Calculated properties

Crystal, Symmetry, System, Method, Remark, Result, experimental value
SrSnNb2O8, #12, -, GGA-PBEsol, -, m_e* 2.98 m_e, -
Sn4P5N3, #146, -, GGA-PBEsol, -, cell volume per atom 16.8 Å^3/atom, -
TaNi5, #65, -, AM05, -, density of states within about 0.2 eV of the Fermi energy 0.794 states/eV per atom, -
Sn3Si2, #160, -, r2SCAN+D3(BJ)-ATM, -, cell volume per atom 28.4 Å^3/atom, -
Ti10AlGa, C2/m, -, WC, doubtful: it includes the strain energy of another functional's geometry, formation energy from the elements -0.18 eV/atom, -
CaRhSn, #129, -, r²SCAN, -, cell volume per atom 23.2 Å^3/atom, -
Ca4TeO3, #221, -, r²SCAN, -, computed band-gap energy 2.74 eV, -
HfPt2Ni, #123, -, r²SCAN, without LO-TO splitting, highest optical phonon frequency at Γ 188 cm-1, -
ScHfZnSn, #99, -, PET-OMat-S (machine-learned potential), -, compression modulus 81 GPa, -
Lu2PdAg, P4/mmm, -, GGA-PBEsol, -, Θ_D (elastic) 210.7 K, -
HfRuIr6, #123, -, MACE-MPA-0 (machine-learned potential), -, cell volume per atom 15.0 Å^3/atom, -
BaIn2O4, P21/m, -, HSE, -, compression modulus 110 GPa, -
CaAl2Te2Se2, #30, same cell size and shape as SrAl2Te2Se2, GGA-PBEsol, -, lowest zone-center optical phonon frequency (negative if imaginary) 30.61 cm-1; ε_∞ (isotropic average) 7.009; isotropically averaged refractive index n(λ → ∞) 2.647, -
Cu2MoBr6, R-3, -1.2% biaxial strain in the (0001) plane, LDA, -, magnetic moment per atom 0.22 Bohr magnetons per atom, -
Ti3Te2Se, R32, -, PBEsol+DMFT, -, long-time d-shell moment in the paramagnet (maximum over sites) 0.111 Bohr magnetons; maximum short-time (τ = 0) d-shell moment 1.677 Bohr magnetons; m*/m_band 1.262, -
wurtzite CdS, P63mc, +2% uniaxial strain along [0001], GGA-PBEsol, -, cell volume per atom 24.9 Å^3/atom, unstrained CdS (P63mc): volume 25.12 Å³/atom (diffraction)